Simulation summary

compound; symmetry; lab value; functional; total magnetic moment per atom [μ_B/atom]
RbK3(O2)4; I4/mmm; -; r²SCAN; 0.00
MnPt4Cu; P21/m; -; r²SCAN; 0.00
Na6VBr6Cl2; Fm-3m; -; r2SCAN+U+rVV10; 0.00
UPS; P4/nmm; saturation moment per atom 0.3467 μB (5 K, spontaneous moment from easy-axis magnetisation); r²SCAN; 0.85
Hf2TiIn; I4/mmm, #139; -; r²SCAN; 0.00
L12 Pd3Pt; Pm-3m, #221; -; r²SCAN; 0.37
Ba4Ir; I41/amd, #141; -; r²SCAN; 0.06
Nb3Te4Se2; P3m1, #156; -; r2SCAN+rVV10; 0.00
CuPdCl4; C2/m, #12; -; r2SCAN+U+rVV10; 0.00
VMn4Zn10; C2/m, #12; -; r²SCAN; 0.00
V7Al; R-3m, #166; -; r²SCAN; 0.08
RbLaCuO3; C2/m, #12; -; r2SCAN+U; 0.00